Calculated properties

We ran PBEsol on In3CuSc2 (P3m1, No. 156) and found that its softest optical mode frequency at q = 0 (negative if unstable) is 82.71 cm⁻¹. We ran BEEF-vdW on C50H60N4S2 (P-1, No. 2) (pressurized to 4 GPa) and found that its calculated VBM–CBM gap is 0.69 eV. When Hf3Zr3Ge2Si (P-62m) is calculated with BEEF-vdW, the calculated VBM–CBM gap is 0.00 eV. When PdPt2AsTe (P21/m) is calculated with r2SCAN, the calculated VBM–CBM gap is 0.00 eV. When spinel Ni3Se4 (biaxially strained by +0.5% in the (001) plane) is calculated with LDA, the density of electronic states g(E) within roughly 0.4 eV on either side of the Fermi level is 0.660 states/eV per atom. When FeTa7 (I4/mmm, No. 139) is calculated with PET-OMat-S (machine-learned potential), the K0 is 193 GPa. We ran MS2 on HfTaWN3 (P3m1) and found that its mean atomic volume is 10.6 A^3/atom. We ran PBEsol on RhAuBaP2 (I-4m2, No. 119) and found that its mass density is 8.098 g/cm^3, its mean NN distance is 2.621 Å and its Au-site bond length averaged over the 4 nearest neighbours is 2.428 Å. When CuInSTe (R3m) is calculated with optB88-vdW, the density of electronic states g(E) within roughly 0.2 eV on either side of the Fermi level is 0.318 states/eV per atom. We ran PBEsol0 on Zn6Hg2SeSTe6 (Cm, No. 8) and found that its calculated VBM–CBM gap is 1.49 eV. When Sn3In2Ni3 (R-3m, No. 166) is calculated with MS0 (remark: doubtful: it includes the strain energy of another functional's geometry), the formation energy per atom is 0.25 eV atom⁻¹. We ran PET-OMat-S (machine-learned potential) on Al4CuCoRh2 (R-3m, No. 166) and found that its second-order elastic constant C44 is 36.59 GPa, its νH is 0.404, its longitudinal acoustic velocity (polycrystalline average) is 5.491 km/s, its transverse elastic wave velocity in the polycrystal is 2.208 km/s and its Debye temperature derived from elastic moduli is 316.1 K. When SnSe (I4/m) is calculated with r2SCAN, the direction-averaged hole mass mh (harmonic mean) is 2.167 mₑ. In experiments on SnSe (orthorhombic, Pnma), the hole mass is 0.15 m_e (density-of-states). When In7Te (Fm-3m, No. 225) (+1.5% uniaxial deformation along [110], cell otherwise fixed) is calculated with r2SCAN, the mean NN distance is 3.400 Å, the shortest In–neighbor distance in the first coordination shell is 3.400 Å and the maximum first-shell bond length around indium is 3.451 Å. We ran HSEsol on cubic GeTe (pressurized to 2 GPa) (remark: doubtful: the result may have an error that comes from the set-up or the analysis) and found that its calculated Eg^dir is 0.306 eV. We ran r2SCAN+rVV10 on Hg2SrP2 (P-3m1, No. 164) (remark: doubtful: it includes the strain energy of another functional's geometry) and found that its formation energy per atom is -0.46 eV atom⁻¹. We ran LDA+SOC on Co6Hf3B3Si2Ge (Fmm2, No. 42) (biaxially strained by -0.75% in the (001) plane) and found that its density of electronic states g(E) within roughly 0.4 eV on either side of the Fermi level is 0.505 states/eV per atom, its strain energy is 1.648 meV atom⁻¹ and its average in-plane stress (tensile positive) is -3.227 GPa. When Al4NiPt2Ru (Cmmm, No. 65) (biaxially strained by -1% in the (010) plane) is calculated with PET-OMat-S (machine-learned potential), the strain energy is 1.300 meV atom⁻¹ and the average in-plane stress (tensile positive) is -1.584 GPa. We ran PBEsol on ordered Zr0.75Ti0.25O2 (P-43m, No. 215) (biaxially strained by +1.2% in the (001) plane) and found that its mean atomic volume is 10.9 A^3/atom. When ZnCu2O4 (I4_1/amd, No. 141) is calculated with LAK (remark: doubtful: it includes the strain energy of another functional's geometry), the relative energy vs. the I41/a polymorph is -74.02 meV atom⁻¹. When GaAl3Cd2S8 (C2, No. 5) is calculated with LDA (remark: doubtful), the direction-averaged hole mass mh (harmonic mean) is 0.969 mₑ. We ran HSE06 on B3 BeS (biaxially strained by +1% in the (001) plane) and found that its calculated Eg^dir is 6.783 eV, its direction-averaged hole mass mh (harmonic mean) is 0.483 mₑ, its strain energy is 1.534 meV atom⁻¹ and its average in-plane stress (tensile positive) is 1.759 GPa. When SnHgS (Cmcm, No. 63) (pressurized to 1.5 GPa) is calculated with r2SCAN+rVV10, the unit-cell edge length a is 3.749 Å, the cell length b is 13.80 Å, the unit-cell edge length c is 5.823 Å, the mass density is 7.748 g/cm^3, the mean NN distance is 2.696 Å and the shortest Hg–neighbor distance in the first coordination shell is 2.911 Å. When Cd3HgS3Te (R3m, No. 160) (fixed HgZn3S3Te cell) is calculated with HSE06, the calculated VBM–CBM gap is 0.30 eV. When Nb3TiC4 (Pmm2, No. 25) (fixed TiNb3B4 cell) is calculated with HSE06, the density of electronic states g(E) within roughly 0.2 eV on either side of the Fermi level is 0.358 states/eV per atom. We ran PBEsol+DMFT on TiOBr (Pmmn) and found that its largest long-lived d-shell local moment in the paramagnetic state is 0.227 Bohr magnetons, its maximum instantaneous local moment of a d shell is 1.389 Bohr magnetons and its quasiparticle mass renormalisation is 1.397. When C9H5N (P-1) (+0.75% biaxial strain in the (001) plane) is calculated with AK13, the electron effective mass is 4.30 mₑ. When Rn (Im-3m) (at 6 GPa) is calculated with LDA+SOC, the mean atomic volume is 40.3 A^3/atom. When YCaSeS (P4mm, No. 99) is calculated with optB88-vdW, the formation energy per atom is -2.17 eV atom⁻¹. We ran HSE06 on In2Al4AsPSb4 (Cm) (+3.38% shear strain between [001] and [010]) and found that its calculated VBM–CBM gap is 0.20 eV. We ran HSE06 on Al2In2ScN5 (R3m, No. 160) and found that its calculated VBM–CBM gap is 1.88 eV. When SiS2 (P63/mmc) is calculated with LDA, the mean atomic volume is 17.0 A^3/atom. When SiS2 (I-42d) is measured, the volume is 21.34 Å³/atom (diffraction).